Simulation summary

Calculations on iron monoaluminide (FeAl) [Pm3̄m] with r²SCAN yield a V/N of 13 Å³ per atom. When it is measured, the volume is 12.32 Å³/atom (diffraction).
With BLYP, we obtain for dicalcium cuprate (Ca₂CuO₃) [Immm] an a of 3.331 Å, a b-axis lattice constant of 3.865 Å and a length of lattice vector c of 12.297 Å. In experiments on it, a = 3.259, b = 3.779, c = 12.239 Å (diffraction, on the paper's own axes).
Calculations on rocksalt lithium bromide [Fm3̄m] with revPBE (remark: of the electrons alone, at long wavelengths) yield a refractive index of 1.81 and an optical birefringence of 0.000. Experimentally, it has a refractive index of 1.783 (cubic, single crystal, at 589 nm, 298 K).
Calculations on MnP-type iridium monosilicide [Pnma] with LDA yield an a of 5.497 Å, a b-axis lattice constant of 3.227 Å and a length of lattice vector c of 6.218 Å. Experiment gives IrSi (Pnma) a = 5.546 Å (powder, on the paper's own axes).
With r2SCAN0, we obtain for Zn₂Te₃O₈ [C2/c] an a of 12.645 Å, a b-axis lattice constant of 5.161 Å, a length of lattice vector c of 11.793 Å and a β of 99.61 degrees. Measurements on Zn2Te3O8 (C2/c) find a = 12.673 Å (powder X-ray diffraction, on the paper's own axes).
Calculations on sulvanite Cu₃VS₄ [P4̄3m] with LDA yield a V/N of 18 Å³ per atom. In the lab, it shows a volume of 19.59 Å³/atom (diffraction).
Calculations on Bi₄O₃(BO₃)₂ [P2₁/c] with HSE06+D3 yield a calculated smallest direct gap of 4.05 eV. Experiment gives it a band gap of 3.02 eV.
Calculations on D022 VPt3 [I4/mmm] with HSEsol yield a local spin moment on V of 1.66 Bohr magnetons and a local spin moment on Pt of 0.25 Bohr magnetons. Experimentally, VPt3 (phase not stated) has an ordered moment of 1 μB (for V, 1.7 K, atomically ordered).
Calculations on inverse spinel magnesium ferrite [Imma] (crystal structure from r2SCAN with D4 dispersion) with HSE06 (remark: on the structure from r²SCAN+D4) yield a high-frequency dielectric constant of 4.69.
With LDA, we obtain for rocksalt potassium hydride a V/N of 20 Å³ per atom. As measured, it has a volume of 23.15 Å³/atom (diffraction).
Calculations on C15 ZrMo₂ [Fd3̄m] with LDA yield a net magnetic moment μ of 0.0 μ_B/atom.
With vdW-DF-cx, we obtain for YNiC₂ [Amm2] an E_form of -0.4 eV atom⁻¹.
Calculations on PbFeO(BO₃) [Pnma] with HSE06 (remark: in its own antiferromagnetic order) yield a net magnetic moment μ of 0.0 μ_B/atom.
Calculations on potassium triniobate (KNb₃O₈) [Cmcm] (at the r2SCAN geometry) with r2SCAN with independent particles and HSE06's gap, where absorption reaches 1 per μm (remark: by direct transitions alone, 0.29 eV above the indirect gap) yield a calculated optical gap of 4.41 eV. Measurements on it find an optical gap of 3.06 eV (solid-state synthesis, photocatalyst powder).
With optB88-vdW, we obtain for B2 cesium iodide a transverse optical phonon frequency at the Γ point of 63.8 1/cm. In experiments on it, the zone-centre TO phonon is 62 cm⁻¹ (infrared reflectivity oscillator fit).
Calculations on Mn₁₅Si₂₆ [I4̄2d] (at the r2SCAN geometry) with HSE06 yield a calculated smallest direct gap of 0.43 eV. When it is measured, the band gap is 0.7 eV (single crystal, thermal gap, extrapolated to 0 K, corrected for MnSi precipitates, resistivity vs temperature).
Calculations on B20 osmium monosilicide with revTPSS yield a calculated electronic band gap of 0.5 eV. Experimentally, it has a band gap of 0.34 eV (cubic FeSi type, 300 K).
Calculations on γ-tungsten trioxide with rVV10 (remark: it relaxed far from the starting structure) yield a calculated smallest direct gap of 1.67 eV. Measurements on it find a smallest direct gap of 3.5 eV (direct optical gap, photoelectrochemical).
With revPBE+D3, we obtain for defect stannite HgIn₂Te₄ (remark: of the electrons alone, at long wavelengths) a refractive index of 3.53 and an optical birefringence of 0.102.
With HSE06, we obtain for orthorhombic samarium chromite (remark: 4f levels left out) a calculated electronic band gap of 4.4 eV.
Calculations on potassium tantalate (KTaO₃) [Pm3̄m] with PBEsol yield an elastic tensor component C33 of 454 GPa, an elastic tensor component C44 of 99.6 GPa and an elastic tensor component C66 of 99.6 GPa. When KTaO3 (Pm-3m) is measured, the C44 is 107.1 GPa.
Calculations on olivine-type beryllium aluminate with r²SCAN yield a V/N of 8 Å³ per atom. When it is measured, the volume is 8.14 Å³/atom (diffraction).
With HSE06, we obtain for zincblende cadmium sulfide [F4̄3m] a polycrystalline shear modulus G of 18.7 GPa, an isotropic modulus of elasticity E of 50.7 GPa, an isotropic transverse contraction ratio of 0.357, an elastic tensor component C11 of 73.3 GPa, an elastic tensor component C12 of 52.2 GPa and an elastic tensor component C13 of 52.2 GPa. Measurements on CdS (P63mc) find a shear modulus of 15 GPa and a Poisson's ratio of 0.38. Measurements on CdS (hexagonal, P63mc) find a Young's modulus of 42 GPa (polycrystal, 293 K).
With RPBE, we obtain for willemite-type zinc germanate an E_form of -1.4 eV atom⁻¹.
With r2SCAN0, we obtain for α-terbium a V/N of 34 Å³ per atom. When Tb (P63/mmc) is measured, the volume is 32.13 Å³/atom (diffraction).
Calculations on dithallium tritelluride (Tl₂Te₃) [Cc] with r2SCAN0 yield a V/N of 37 Å³ per atom. In the lab, it shows a volume of 32.91 Å³/atom (diffraction).
With PBE, we obtain for Na₂SrGeS₄ [R3c] an a of 23.900 Å and a length of lattice vector c of 7.017 Å. In the lab, it shows a = 23.543, c = 6.946 Å (296 K, diffraction).
With revPBE+D3, we obtain for erbium chloride (ErCl₃) [C2/m] a V/N of 29 Å³ per atom.
Calculations on BaTm₂CuO₅ [Pnma] with HSE06+D3 (remark: in its own antiferromagnetic order; 4f moments left out) yield a net magnetic moment μ of 0.0 μ_B/atom.
With AM05, we obtain for hcp hafnium a polycrystalline shear modulus G of 57.5 GPa, an isotropic modulus of elasticity E of 148 GPa, an isotropic transverse contraction ratio of 0.285, an elastic tensor component C11 of 191 GPa, an elastic tensor component C12 of 74.4 GPa and an elastic tensor component C13 of 72.7 GPa. Experimentally, it has a shear modulus of 55.8 GPa (single crystal, Hill average of measured single-crystal constants), a Young's modulus of 141 GPa (hcp), a Poisson's ratio of 0.289 (hcp), a C11 of 188.1 GPa (hexagonal, single crystal, 298 K), a C12 of 77 GPa (experimental value quoted from Landolt-Börnstein) and a C13 of 66.1 GPa (single crystal, 300 K).
Calculations on CsCl-type cesium auride [Pm3̄m] (at the r2SCAN geometry) with G0W0 from r2SCAN yield a calculated electronic band gap of 2.4 eV. When it is measured, the optical gap is 2.5 eV (strong excitonic absorption threshold, weaker absorption at lower energies, optical absorption).
With r2SCAN+D3, we obtain for Hf₃Si₂ [P4/mbm] a V/N of 18 Å³ per atom.